Formula & Space group & Method & Calculated density [g/cm^3] & Energy of cohesion [eV per atom] & experiment \\
\hline
orthorhombic Sc$_{2}$O$_{3}$ & Immm, no. 71 & GGA-PBE & 3.59 & 7.00 & Sc2O3 (D5_3, Ia-3): density = 3.89 g/cm³; Sc2O3 (Ia-3): cohesive energy = 7.03 eV per atom (with the zero-point motion left in, extrapolated to 0 K, from enthalpies of formation and atomisation) \\